First-principles data

According to HSE06 hybrid DFT, monoclinic MnTe2S6 (space group C2/m, #12) has a maximum spin magnetic moment on a single atom of 3.428 μ_B.
According to r2SCAN+SOC, Zr6PdTe2 (space group P31m) has a near-Fermi-level density of states (DOS, window half-width ≈ 0.4 eV) of 0.642 states/eV per atom.
At the GGA-PBEsol level, tetragonal calcium platinum germanide (CaPt4Ge2) (space group P4_2/mnm, #136) shows a near-Fermi-level density of states (DOS, window half-width ≈ 0.4 eV) of 0.413 states/eV per atom.
At the SevenNet-l3i5 (machine-learned potential) level, tetragonal AgBO2 (space group I-42d, #122) shows a mean atomic volume of 9.5 Å³/atom.
According to GGA-PBEsol, rhombohedral La-Ir-Rh compound La3Ir7Rh2 (space group R-3m, #166) has a near-Fermi-level density of states (DOS, window half-width ≈ 0.4 eV) of 0.900 states/eV per atom.
According to GGA-PBEsol, triclinic K2B4BiPO12 (space group P-1, #2) has an electron effective mass m* of 1.62 m_e.
According to MACE-MPA-0 (machine-learned potential), Ta_V in L12 VRh3 (1 in every 8 substituted) has an energy of substitution of -0.72 eV.
According to r2SCAN meta-GGA, KAgO2 (space group Pmmm) has a unit-cell parameter a of 2.984 Å, a unit-cell edge length b of 3.576 Å and a lattice parameter c of 5.868 Å.
At the HSE06 hybrid DFT level, Si_As in chalcopyrite ZnSnAs2 (1 in every 16 substituted) shows a calculated widest DOS gap near the Fermi level EF of 0.551 eV and a calculated E_gap (HOMO-LUMO) of 0.000 eV. Measurements on undoped ZnSnAs2 (I-42d) find a band gap of 0.7 eV (polycrystal, thermal gap from Arrhenius slope of high-temperature conductivity).
At the HISS level, the (001) surface of Zn2WO4 (space group C2/c) (6.5 Å film) (remark: doubtful: the cells may differ in a second way, such as a distortion that only some of them made, so their differences needn't come from the stated change) shows an electron affinity of 3.03 eV.
According to PBE0, monoclinic Tl2ZrCl4Br2 (space group C2/m, #12) has a calculated widest DOS gap near the Fermi level EF of 4.881 eV and a calculated E_gap (HOMO-LUMO) of 4.881 eV.
At the r2SCAN meta-GGA level, Cu substituting for Cr in CaCrNiAs2 (space group I-4m2) (1 in 5) (remark: doubtful) shows a unit-cell parameter a of 3.898 Å, a lattice parameter c of 11.89 Å, an average distance from the impurity site to the 4 nearest atoms of 2.405 Å and a volume change per atom of -1.201 %.
According to r2SCAN+SOC, hexagonal Sc-Ir-Ga compound ScIrGa (space group P-62m, #189) has a mean atomic volume of 17.0 Å³/atom.
At the r2SCAN+rVV10 level, the (001) surface of Pt6Ni5P (space group Immm) (11.5 Å film) shows a near-Fermi-level density of states (DOS, window half-width ≈ 0.2 eV) of 0.982 states/eV per atom, an electron spin polarization in an energy window around EF of -53.79 % and a maximum spin magnetic moment on a single atom of 1.061 μ_B.
At the GGA-PBEsol level, Mo_Ta in B-Ta2O5 (space group C2/c, #15) (doped with 25% molybdenum) shows a net spin magnetic moment per cell of 1 μ_B and a maximum spin magnetic moment on a single atom of 0.685 μ_B.
At the WC level, Pd_Cu in tetragonal niobium copper silicide (Nb5Cu4Si4) (space group I4/m, #87) (1 in every 12 substituted) (remark: doubtful: it includes the strain energy of another functional's geometry) shows an energy of substitution of -0.43 eV.
At the GGA-PBEsol level, Co_Pt× (5-fold site) in tetragonal calcium cobalt platinum silicide (Ca2CoPt3Si4) (space group P-4m2, #115) (30-atom supercell, elemental reference states) shows an E_form of 0.97 eV.
According to HSEsol, hexagonal Co-Pd compound Co2Pd (space group P-62m, #189) (remark: doubtful: the cells may be in different spin or electronic states, so their differences needn't come from the stated change) has a net spin moment of 1.41 μB/atom.
According to PET-OMat-S (machine-learned potential), monoclinic Ti-Tl-In-Sn compound Ti4Tl3InSn4 (space group Cm, #8) has a heat of formation of -0.01 eV per atom.
At the r2SCAN meta-GGA level, S_Se× (site 1 of 2) in orthorhombic ordered CdS0.25Se0.75 (space group Amm2, #38) (32-site supercell) shows a mean radial displacement of the defect's first coordination shell (positive outward) of -0.084 Å and a max. displacement of host atoms of 0.091 Å.
According to r2SCAN meta-GGA, the (100) surface of FeRh2Sn (space group I4/mmm) (6.1 Å film) has a surface formation energy of 1.83 J m⁻².
At the GGA-PBEsol level, the (10-10) surface of Pd6Ge2S (space group P-62m) (6.0 Å film) shows a surface formation energy of 1.54 J m⁻².
According to r2SCAN meta-GGA, orthorhombic Sc-Cu-Ag compound Sc4Cu5Ag (space group Amm2, #38) has an average distance d_avg from Cu to the 14 nearest atoms of 2.950 Å.
According to GGA-PBEsol, the (100) facet of tetragonal Pt-Zn compound PtZn3 (space group I4/mmm, #139) (t_film = 5.6 Å) (remark: doubtful) has a near-Fermi-level density of states (DOS, window half-width ≈ 0.2 eV) of 0.329 states/eV per atom.
At the N12 level, orthorhombic indium gallium selenide (InGaSe3) (space group Cmc2_1, #36) (remark: doubtful: it includes the strain energy of another functional's geometry) shows a heat of formation of -0.50 eV per atom.
At the r2SCAN meta-GGA level, Pb_Si in tetragonal Pt2Si (1 in every 8 substituted) shows an energy of substitution of 3.09 eV.
According to r2SCAN meta-GGA, the (11-20) facet of hexagonal Ba-Ga compound BaGa (space group P6_3/mmc, #194) (t_film = 11.2 Å) has a vacuum work function of 2.65 eV.
According to r2SCAN meta-GGA, cubic Ru-Rh-Al compound RuRhAl2 (space group Fm-3m, #225) has a unit-cell parameter a of 5.952 Å.
At the AM05 level, tetragonal Cu-Al compound Cu5Al11 (space group P4mm, #99) shows a near-Fermi-level density of states (DOS, window half-width ≈ 0.4 eV) of 0.337 states/eV per atom.
According to MS-PBEl, the (11-20) facet of hexagonal niobium platinum germanide (NbPtGe) (space group P-6m2, #187) (t_film = 12.9 Å) has a vacuum work function of 4.56 eV.
At the HSE06 hybrid DFT level, Al_Fe in triclinic cesium iron oxide (Cs4FeO3) (space group P-1, #2) (1 in every 4 substituted) (remark: doubtful: two programs disagree under PBEsol) shows a net spin magnetic moment per cell of 13 μ_B.
At the HSE06 hybrid DFT level, Ti_Sc in tetragonal Sc-Zr-Ru-In compound ScZrRuIn (space group P4mm, #99) (1 in every 8 substituted) (remark: doubtful: it includes the strain energy of another functional's geometry) shows an energy of substitution of 0.82 eV.